First-principles data

ZrPtSi₂ [Pmc2₁], neutral Pt on the Zr site, 32-atom supercell, elemental reference states | r²SCAN | formation enthalpy -0.22 eV
Fe₂PtPd [I4/mmm] | PET-OMat-S (machine-learned potential) (remark: without LO-TO splitting) | highest phonon wavenumber at q = 0 (without LO–TO splitting) 255 cm⁻¹
MgO, Sb atom occupying a Mg lattice site, 1 of 16 replaced | mBJ | net spin magnetic moment per cell 1 μ_B | largest atomic spin magnetic moment 0.284 μ_B
GeSi₅(100) surface [Imm2], d_slab = 3.9 Å, hydrogen termination | PET-OMAD-S (machine-learned potential) | surface energy referenced to the bulk and molecular H₂ 0.163 J/m2
W₂S₃Se [Cm], free-standing 2D crystal, 2-layer stack | LDA (remark: doubtful) | ionisation energy 5.04 eV
Ga₂SeS, free-standing 2D crystal | PBEsol (remark: doubtful) | CBM depth below vacuum 3.72 eV
Hf₃ZrO₈ [I4̄2m] | PBE (remark: doubtful) | average distance from Hf to its 4 nearest neighbors 2.063 Å
MoAl₅ [C2/c] | r²SCAN | lattice constant a 8.493 Å | lattice parameter b 4.901 Å | c-axis length 9.184 Å
PtBi₂(101̄0) surface [P31m], 5.8 Å slab | r2SCAN+SOC | electronic DOS in a window of about ±0.2 eV centered on the Fermi energy 0.597 states/eV per atom
PbFCl-type BaFCl, neutral Cl monovacancy, 24-atom supercell | PBEsol | average outward movement of the atoms coordinating the defect site -0.007 Å | largest displacement of a host atom 0.026 Å
Zr₂Fe [I4/mcm] | r²SCAN | lattice constant a 6.227 Å | c-axis length 5.746 Å [lab value: a = 6.369, c = 5.591 Å (powder X-ray diffraction)]
Na4BrCl3 [Pm-3m] | PET-OMAD-S (machine-learned potential) | average volume per atom 23.1 Å³ per atom
rutile SnO₂ | revTPSS | theoretical bandgap 1.10 eV [lab value: band gap 3.5 eV (n-type electrode)]
TiRu₂Al(110) surface [P4/mmm], 10.7 Å slab | PBEsol | electronic DOS in a window of about ±0.2 eV centered on the Fermi energy 0.674 states/eV per atom
ilmenite-type LiNbO₃ [R3̄], neutral Nb self-interstitial, 40-atom supercell, elemental reference states | MACE-MPA-0 (machine-learned potential) | formation enthalpy 0.90 eV
Zn₂SeTe(112̄0) surface [R3m], 8.4 Å slab | PBE | CBM depth below vacuum 3.78 eV
Li₂PdGa(110) surface [F4̄3m], 12.8 Å slab | r²SCAN (remark: doubtful: it includes the strain energy of another functional's geometry) | surface formation energy 0.99 J/m2
Ba₂Pd₇Hg₃O₁₄ [C2/m], neutral interstitial B, 26-atom supercell | PBEsol | electronic DOS in a window of about ±0.4 eV centered on the Fermi energy 0.288 states/eV per atom
MnTiAsSb [P3m1], (11-20) surface, 3.7 Å film | MACE-MPA-0 (machine-learned potential) | surface formation energy 0.74 J/m2
ZrNbF6 [Fm-3m], Ta substituting for Zr, 1 in 4 | PBE | energy of substitution 3.70 eV
PdSe₂(001) surface [Pa3̄], 9.3 Å slab | PBE | average nearest-neighbour interatomic distance 2.473 Å | geometric slab thickness excluding atomic radii 7.883 Å | shortest interatomic distance 2.401 Å
Na₆AgAuO₂ [Fm3̄m] | r²SCAN | m_e* 0.24 m₀
Hf₅ZrN₆ [P6̄m2] | rSCAN (remark: doubtful: it includes the strain energy of another functional's geometry) | formation enthalpy -1.90 eV per atom
NbVO4 [I41md] | PBE+U | net magnetic moment μ 0.33 μ_B/atom